Computed values

At the r²SCAN level, La2Ni2O7 (Fd-3m, cubic) shows an elastic stiffness c44 of 97.82 GPa, a Poisson's ratio (Hill) of 0.303, a longitudinal sound velocity v_l (polycrystalline) of 6.710 km/s, a transverse wave speed c_T in a polycrystalline solid of 3.565 km/s and a Θ_D (elastic) of 516.5 K. According to MACE-MPA-0 (machine-learned potential), Ru4Ni5 (I4/mmm, tetragonal) (with the lattice vectors of Fe4Ni5) has an elastic stiffness c44 of 195.3 GPa, a Poisson's ratio (Hill) of 0.325, a longitudinal sound velocity v_l (polycrystalline) of 7.403 km/s, a transverse wave speed c_T in a polycrystalline solid of 3.770 km/s and a Θ_D (elastic) of 558.3 K. According to GGA-PBEsol, Mg2Fe3Al (R-3m) has an elastic stiffness c44 of 65.45 GPa, a Poisson's ratio (Hill) of 0.252, a longitudinal sound velocity v_l (polycrystalline) of 6.236 km/s, a transverse wave speed c_T in a polycrystalline solid of 3.592 km/s and a Θ_D (elastic) of 491.5 K. At the HSE level, CaAgPb2 (P4/nmm) shows an elastic stiffness c44 of 7.65 GPa, a Poisson's ratio (Hill) of 0.379, a longitudinal sound velocity v_l (polycrystalline) of 2.557 km/s, a transverse wave speed c_T in a polycrystalline solid of 1.128 km/s and a Θ_D (elastic) of 126.4 K. At the HSE level, Be3HgSe4 (P-43m, cubic) shows an elastic stiffness c44 of 44.09 GPa, a Poisson's ratio (Hill) of 0.282, a longitudinal sound velocity v_l (polycrystalline) of 4.607 km/s, a transverse wave speed c_T in a polycrystalline solid of 2.539 km/s and a Θ_D (elastic) of 311.1 K. According to SevenNet-l3i5 (machine-learned potential), Co4PtAl5 (P4/mmm, tetragonal) has an elastic stiffness c44 of 88.05 GPa, a Poisson's ratio (Hill) of 0.341, a longitudinal sound velocity v_l (polycrystalline) of 5.935 km/s, a transverse wave speed c_T in a polycrystalline solid of 2.916 km/s and a Θ_D (elastic) of 423.6 K. At the PET-OMat-S (machine-learned potential) level, Co2ZnSn4 (R-3m) shows an elastic stiffness c44 of 32.94 GPa, a Poisson's ratio (Hill) of 0.328, a longitudinal sound velocity v_l (polycrystalline) of 4.012 km/s, a transverse wave speed c_T in a polycrystalline solid of 2.029 km/s and a Θ_D (elastic) of 250.8 K. At the MACE-MPA-0 (machine-learned potential) level, KVF2Cl2 (P4/mmm, tetragonal) shows an elastic stiffness c44 of 11.73 GPa, a Poisson's ratio (Hill) of 0.292, a longitudinal sound velocity v_l (polycrystalline) of 5.532 km/s, a transverse wave speed c_T in a polycrystalline solid of 2.998 km/s and a Θ_D (elastic) of 354.9 K. At the GGA-PBEsol level, AlMo3 (Fm-3m, cubic) shows an elastic stiffness c44 of 100.1 GPa, a Poisson's ratio (Hill) of 0.375, a longitudinal sound velocity v_l (polycrystalline) of 6.037 km/s, a transverse wave speed c_T in a polycrystalline solid of 2.698 km/s and a Θ_D (elastic) of 367.0 K. According to MACE-MPA-0 (machine-learned potential), Al4SnSb2Se (I-42m) has an elastic stiffness c44 of 26.72 GPa, a Poisson's ratio (Hill) of 0.319, a longitudinal sound velocity v_l (polycrystalline) of 4.512 km/s, a transverse wave speed c_T in a polycrystalline solid of 2.328 km/s and a Θ_D (elastic) of 253.6 K. At the MACE-MPA-0 (machine-learned potential) level, WNi4 (I4/m, tetragonal) shows an elastic stiffness c44 of 133.2 GPa, a Poisson's ratio (Hill) of 0.314, a longitudinal sound velocity v_l (polycrystalline) of 5.499 km/s, a transverse wave speed c_T in a polycrystalline solid of 2.863 km/s and a Θ_D (elastic) of 419.4 K. At the PET-MAD-S 1.6 (machine-learned potential) level, TiWAlC (P-6m2, hexagonal) shows an elastic stiffness c44 of 133.7 GPa, a Poisson's ratio (Hill) of 0.200, a longitudinal sound velocity v_l (polycrystalline) of 6.257 km/s, a transverse wave speed c_T in a polycrystalline solid of 3.834 km/s and a Θ_D (elastic) of 530.8 K. According to GGA-PBEsol, Heusler TiFe2Sn has an elastic stiffness c44 of 120.0 GPa, a Poisson's ratio (Hill) of 0.262, a longitudinal sound velocity v_l (polycrystalline) of 6.475 km/s, a transverse wave speed c_T in a polycrystalline solid of 3.676 km/s and a Θ_D (elastic) of 513.8 K. At the PET-OMat-S (machine-learned potential) level, TaPt2Al3 (P4/mmm) shows an elastic stiffness c44 of 80.64 GPa, a Poisson's ratio (Hill) of 0.386, a longitudinal sound velocity v_l (polycrystalline) of 4.395 km/s, a transverse wave speed c_T in a polycrystalline solid of 1.897 km/s and a Θ_D (elastic) of 256.4 K. According to r²SCAN, W (Im-3m) has an elastic stiffness c44 of 151.9 GPa, a Poisson's ratio (Hill) of 0.285, a longitudinal sound velocity v_l (polycrystalline) of 5.279 km/s, a transverse wave speed c_T in a polycrystalline solid of 2.896 km/s and a Θ_D (elastic) of 382.2 K. As measured, W (Im-3m) has a C44 of 151 GPa (bcc, single crystal, 298 K), a Poisson's ratio of 0.29 (soft), a longitudinal speed of sound of 5200 m/s (typical value), a transverse speed of sound of 2.86 km/s (298 K) and a Debye temperature of 380.7 K (from elastic constants, from room-temperature ultrasonic elastic constants). At the PET-OMAD-S (machine-learned potential) level, ordered In0.5Ga0.5Bi (I-42d, tetragonal) shows an elastic stiffness c44 of 20.68 GPa, a Poisson's ratio (Hill) of 0.320, a longitudinal sound velocity v_l (polycrystalline) of 2.804 km/s, a transverse wave speed c_T in a polycrystalline solid of 1.442 km/s and a Θ_D (elastic) of 147.5 K. According to SevenNet-0 (machine-learned potential), FeNiPt6 (I4/mmm, tetragonal) has an elastic stiffness c44 of 74.55 GPa, a Poisson's ratio (Hill) of 0.331, a longitudinal sound velocity v_l (polycrystalline) of 3.579 km/s, a transverse wave speed c_T in a polycrystalline solid of 1.801 km/s and a Θ_D (elastic) of 246.5 K. According to PET-OMat-S (machine-learned potential), Fe6ZnSi (R-3m, rhombohedral) has an elastic stiffness c44 of 54.29 GPa, a Poisson's ratio (Hill) of 0.271, a longitudinal sound velocity v_l (polycrystalline) of 4.816 km/s, a transverse wave speed c_T in a polycrystalline solid of 2.699 km/s and a Θ_D (elastic) of 399.1 K. At the PET-OMat-S (machine-learned potential) level, ScTiAg4 (P4/mmm, tetragonal) shows an elastic stiffness c44 of 55.16 GPa and a Poisson's ratio (Hill) of 0.350. According to MACE-MPA-0 (machine-learned potential), Mo2Co3Ag2 (R3m, rhombohedral) has an elastic stiffness c44 of 42.55 GPa, a Poisson's ratio (Hill) of 0.370, a longitudinal sound velocity v_l (polycrystalline) of 4.725 km/s, a transverse wave speed c_T in a polycrystalline solid of 2.143 km/s and a Θ_D (elastic) of 295.8 K. According to GGA-PBEsol, Pd3Sb (Pm-3m, cubic) has an elastic stiffness c44 of 50.94 GPa, a Poisson's ratio (Hill) of 0.381, a longitudinal sound velocity v_l (polycrystalline) of 4.538 km/s, a transverse wave speed c_T in a polycrystalline solid of 1.987 km/s and a Θ_D (elastic) of 265.9 K. At the PET-OMat-S (machine-learned potential) level, MgCo4Ga3 (R-3m, rhombohedral) shows an elastic stiffness c44 of 70.23 GPa, a Poisson's ratio (Hill) of 0.275, a longitudinal sound velocity v_l (polycrystalline) of 5.762 km/s, a transverse wave speed c_T in a polycrystalline solid of 3.212 km/s and a Θ_D (elastic) of 462.0 K. According to MACE-MPA-0 (machine-learned potential), YHfGe (P4/nmm, tetragonal) (with the lattice vectors of YTiGe) has an elastic stiffness c44 of 48.13 GPa, a Poisson's ratio (Hill) of 0.304, a longitudinal sound velocity v_l (polycrystalline) of 4.656 km/s, a transverse wave speed c_T in a polycrystalline solid of 2.470 km/s and a Θ_D (elastic) of 298.3 K. According to EAM (force field), Co2AgNi (P4/mmm, tetragonal) has an elastic stiffness c44 of 71.81 GPa, a Poisson's ratio (Hill) of 0.354, a longitudinal sound velocity v_l (polycrystalline) of 4.776 km/s, a transverse wave speed c_T in a polycrystalline solid of 2.270 km/s and a Θ_D (elastic) of 324.3 K. According to MACE-MPA-0 (machine-learned potential), VCo4Si5 (P3m1, trigonal) has an elastic stiffness c44 of 73.21 GPa, a Poisson's ratio (Hill) of 0.363, a longitudinal sound velocity v_l (polycrystalline) of 6.433 km/s, a transverse wave speed c_T in a polycrystalline solid of 2.983 km/s and a Θ_D (elastic) of 424.8 K. At the MACE-MPA-0 (machine-learned potential) level, ordered Cd0.25Zn0.75Se (I-42m, tetragonal) shows an elastic stiffness c44 of 31.35 GPa, a Poisson's ratio (Hill) of 0.318, a longitudinal sound velocity v_l (polycrystalline) of 3.932 km/s, a transverse wave speed c_T in a polycrystalline solid of 2.031 km/s and a Θ_D (elastic) of 230.9 K. According to MACE-MPA-0 (machine-learned potential), Co4Rh5Zn (P4/mmm, tetragonal) has an elastic stiffness c44 of 127.4 GPa, a Poisson's ratio (Hill) of 0.295, a longitudinal sound velocity v_l (polycrystalline) of 5.688 km/s, a transverse wave speed c_T in a polycrystalline solid of 3.065 km/s and a Θ_D (elastic) of 432.1 K. At the PET-MAD-S 1.6 (machine-learned potential) level, MgSnB4 (P6/mmm, hexagonal) shows an elastic stiffness c44 of 61.10 GPa, a Poisson's ratio (Hill) of 0.205, a longitudinal sound velocity v_l (polycrystalline) of 7.656 km/s, a transverse wave speed c_T in a polycrystalline solid of 4.662 km/s and a Θ_D (elastic) of 692.0 K. At the PET-OMat-S (machine-learned potential) level, ordered In0.25Al0.75Sb0.25As0.75 (P3m1, trigonal) shows an elastic stiffness c44 of 25.90 GPa, a Poisson's ratio (Hill) of 0.269, a Vickers hardness H_V from an empirical formula of 4.564 GPa, a longitudinal sound velocity v_l (polycrystalline) of 4.760 km/s, a transverse wave speed c_T in a polycrystalline solid of 2.674 km/s and a Θ_D (elastic) of 296.7 K. According to PET-OMat-S (machine-learned potential), PbSi5Ge6 (P3m1, trigonal) has an elastic stiffness c44 of 31.93 GPa, a Poisson's ratio (Hill) of 0.254, a longitudinal sound velocity v_l (polycrystalline) of 4.897 km/s, a transverse wave speed c_T in a polycrystalline solid of 2.812 km/s and a Θ_D (elastic) of 324.7 K. According to PET-OMAD-S (machine-learned potential), Zr3Sb4 (I4/mmm) has an elastic stiffness c44 of 61.73 GPa, a Poisson's ratio (Hill) of 0.217, a longitudinal sound velocity v_l (polycrystalline) of 4.500 km/s, a transverse wave speed c_T in a polycrystalline solid of 2.706 km/s and a Θ_D (elastic) of 315.1 K. At the PET-OMat-S (machine-learned potential) level, NaAg2PS4 (I-42m, tetragonal) shows an elastic stiffness c44 of 17.23 GPa, a Poisson's ratio (Hill) of 0.331, a longitudinal sound velocity v_l (polycrystalline) of 4.167 km/s, a transverse wave speed c_T in a polycrystalline solid of 2.093 km/s and a Θ_D (elastic) of 246.1 K.